Within SevenNet-l3i5 (machine-learned potential), AlInAu2S2Se2 (C2, monoclinic) (-1% biaxial strain in the (010) plane) is found to have a V/N of 25.5 Å3/atom.

Within DFT (r2SCAN), Al5N2P3 (R3m, rhombohedral) is found to have a V/N of 16.1 Å3/atom.

Within hybrid DFT (HSE06), AlGaZn2Li (F222, orthorhombic) is found to have a V/N of 17.9 Å3/atom.

Within DFT (r2SCAN), In4S2Te3Se (P1, triclinic) (+1% biaxial strain in the (010) plane) is found to have a V/N of 33.3 Å3/atom.

W3Ta (Cmcm, orthorhombic) was studied in EAM (force field), where its V/N equals 16.3 Å3/atom.

BiZr2AsSe2 (Cm, monoclinic) was studied in DFT (LDA), where its V/N equals 21.5 Å3/atom.

HfZn3Mg3O8 (C2/m, monoclinic) was studied in DFT (PBEsol), where its V/N equals 10.6 Å3/atom.

Within N12, MoV5 (P2/m, monoclinic) is found to have a V/N of 13.4 Å3/atom.

In the lab, CdIn2O4 (Fd-3m) shows a volume of 13.75 Å³/atom (diffraction). Within hybrid DFT (HSE06), spinel CdIn2O4 (Fd-3m) is found to have a V/N of 13.9 Å3/atom.

HfTiCu (P4/nmm) was studied in DFT (r2SCAN), where its V/N equals 16.8 Å3/atom.

Within DFT (PBEsol), AuAg2Pt (P4/mmm, tetragonal) is found to have a V/N of 16.2 Å3/atom.

Within DFT (PBEsol), AlB4N5 (Imm2, orthorhombic) (-1% biaxial strain in the (001) plane) is found to have a V/N of 6.6 Å3/atom.

In experiments on CdS (P63mc) at ambient pressure, the volume is 25.12 Å³/atom (diffraction). hexagonal CdS (at 1.5 GPa) was studied in PET-OMat-S (machine-learned potential), where its V/N equals 25.5 Å3/atom.

In5P4Sb (Cm, monoclinic) was studied in hybrid DFT (HSE06), where its V/N equals 27.3 Å3/atom.

Within HISS, In5NP4 (R3m) (+1.5% uniaxial strain along [0001]) is found to have a V/N of 23.2 Å3/atom.

Experimentally, Ga2O3 (C2/m) has a volume of 10.44 Å³/atom (273 K, diffraction). beta-Ga2O3 (C2/m, monoclinic) was studied in r²SCAN+D4, where its V/N equals 10.4 Å3/atom.

GaLu3O6 (Cmc2_1, orthorhombic) (at 12 GPa) was studied in DFT (PBEsol), where its V/N equals 11.6 Å3/atom.

As measured, AlCu (C2/m) has a volume of 14.03 Å³/atom (diffraction). AlCu (P6/mmm, hexagonal) was studied in r²SCAN-L, where its V/N equals 15.0 Å3/atom.

HfSTe (P63mc) was studied in rev-vdW-DF2, where its V/N equals 26.2 Å3/atom.

PdLuBa2O6 (Fm-3m, cubic) was studied in MACE-MPA-0 (machine-learned potential), where its V/N equals 14.7 Å3/atom.

Within hybrid DFT (HSE06), Bi4CdSb4Se (R3m, rhombohedral) is found to have a V/N of 41.9 Å3/atom.

Within HISS, InGa2AsSb2 (Imm2, orthorhombic) is found to have a V/N of 28.2 Å3/atom.

Within OFR2, AuScO2 (R-3m, rhombohedral) is found to have a V/N of 13.7 Å3/atom.

Within DFT (PBEsol), Cu2ZrTi (P4mm, tetragonal) is found to have a V/N of 15.3 Å3/atom.